r²SCAN+rVV10 gives CsHf6Te2Se2 [P4mm] a crystal density of 8.91 g/cm³, an energy relative to competing phases of 41 meV atom⁻¹, a cohesive energy per atom of 5.57 eV per atom and a total density of states (TDOS) at EF of 0.43 per eV per atom.
r²SCAN+rVV10 gives Ba2SrTeO6 [R-3] an E_f of -2.65 eV per atom.
DFT (r2SCAN) predicts that Ba4Sr4Y4Al3SiO17N2F [Cm] has a V/N of 14.1 A^3/atom.
DFT (r2SCAN) gives the (10-1) face of MgRhSn2 [C2/m] a surface energy of 0.91 J/m2.
DFT (r2SCAN) predicts that beta-MgMoO4 [C2/m] has a V/N of 13.3 A^3/atom. As measured, it has a volume of 13.23 Å³/atom (293 K, diffraction).
DFT (r2SCAN) predicts that ThC [P63/mmc] has a V/N of 19.2 A^3/atom. When ThC (Fm-3m) is measured, the volume is 24.46 Å³/atom (diffraction).
r²SCAN+rVV10 predicts that PbBiGaHf2Ti3O16 [P-1] has a crystal density of 7.79 g/cm³, an energy relative to competing phases of 46 meV atom⁻¹ and a cohesive energy per atom of 6.13 eV per atom.
DFT (r2SCAN) gives the (001) face of YCo2B2 [I4/mmm] (spin-restricted) a work function φ of 2.17 eV.
r²SCAN+rVV10 gives the (100) face of Zn3As2S2 [I41/amd] a surface energy of 0.60 J/m2.
r²SCAN+rVV10 gives the (311) face of SrBr2 [Pa-3] (remark: perhaps lowered by a distortion) a surface energy of 0.36 J/m2.
r²SCAN+rVV10 predicts that the (230) face of CdGa2SiP4 [Pmn21] has a surface energy of 0.86 J/m2.
hybrid DFT (HSE06) predicts that ordered AgAu2Ga1.5Al1.5O6 [P2/m] has a calculated energy band gap of 1.93 eV.
DFT (r2SCAN) predicts that ordered Sc0.5Al0.5N [P3m1] has a shear modulus of elasticity of 105 GPa and a Young's modulus E of 266 GPa.
DFT (r2SCAN) gives the (111) surface of Sc2TiN3 [P4/nmm] a work function φ of 2.46 eV.
hybrid DFT (HSE06) gives MgZnPN3 [Cc] an E_f of -0.74 eV per atom.
DFT-PBEsol predicts that CsMo20Sb8P16 [P-6m2] has a ⟨γ⟩_Wulff of 0.42 J/m2, a percentage of total facet area from the dominant form in the equilibrium morphology of 82 %, a flatness of the equilibrium crystal shape of 8.61, a crystal elongation from the Wulff construction of 1 and a sphericity Ψ of the equilibrium particle shape of 0.47.